DFT results

Th3As4 (R-3m) was studied in DFT (PBEsol), where its volume equals 26.1 Å^3/atom.
YInF6 (Fm-3m) was studied in SevenNet-0 (machine-learned potential), where its volume equals 19.7 Å^3/atom.
Within HSE06 hybrid DFT, La6TeS12 (R-3) is found to have a volume of 27.1 Å^3/atom.
Within MACE-MPA-0 (machine-learned potential), Mg2CdZnSe4 (Amm2) is found to have a volume of 27.0 Å^3/atom.
Within r2SCAN-L, BaIr2BAs (I4mm) is found to have a volume of 19.6 Å^3/atom.
Within rev-vdW-DF2, TaSnSe2 (P-6m2) (-1.5% strain applied along the [1-100] axis) is found to have a volume of 23.9 Å^3/atom.
Within r2SCAN meta-GGA, ScSi2 (Cmcm) is found to have a volume of 16.8 Å^3/atom. As measured, ScSi2 (P6/mmm) has a volume of 14.97 Å³/atom (diffraction).
Within TM, CdY3N (Pm-3m) is found to have a volume of 22.2 Å^3/atom.